DFT results

Crystal	Symmetry	System	Method	Volume [Å³ per atom]	observed
monoclinic K₂(SeH)Br	P2₁/m	-	r2SCAN+rVV10	29.0	-
orthorhombic Ca₇SnN₆	Ibam	-	r2SCAN	16.9	-
orthorhombic Nb₅Te	Cmmm	-	r2SCAN+rVV10	18.3	-
WGa31Sb8As24	Cm	-	r2SCAN+rVV10	24.0	-
BaMg2O3	Cmc21	no spin	r2SCAN	15.0	-
trigonal CoGa₁₅Si₁₆O₄₈	P31m	-	r2SCAN	11.4	-
La2ZnPdO6	P21/c	-	HSE06	12.4	-
rhombohedral SrBi₂Te₄	R3̄m	-	r2SCAN+rVV10	35.8	-
tetragonal YRh₃P	I4mm	-	r2SCAN	16.3	-
orthorhombic Li₂Ge₂O₅	Ccc2	-	r2SCAN	12.5	-
orthorhombic BaTm₂Te₄	Pnma	-	r2SCAN+rVV10	34.4	volume 34.16 Å³/atom (diffraction)
cinnabar (HgS)	P3221	-	r2SCAN+D4	24.4	volume 23.55 Å³/atom (diffraction)
cubic Zr₄Zn₂O	Fd3̄m	-	r2SCAN	17.2	-
tetragonal HeCa₃Al₂O₆	I4/mmm	-	r2SCAN	10.7	-
Cu2CN2	I4/mmm	-	r2SCAN	12.2	-
Na6UMo4O18	P-1	-	r2SCAN	15.0	volume 14.95 Å³/atom (diffraction)
orthorhombic RbBaAg₂Te₄	Cmcm	non-spin-polarized	r2SCAN	32.2	-
Tm7Ta8VC16	P-1	no spin	r2SCAN	12.4	-
tetragonal La₂Ni₄GeP₃	P4mm	-	r2SCAN	15.9	-
PrCoSi	P4/nmm	-	r2SCAN	19.5	-
triclinic Cs₂₄Cr₇MoO₂₈	P1	-	HSE06	23.9	-
NaLiSe	Pnma	-	r2SCAN+rVV10	19.2	-
tetragonal K₂HgSnTe₄	I4̄2m	-	HSE06	35.5	-
Ca3MgTi8F40	Cm	-	PBE0	15.3	-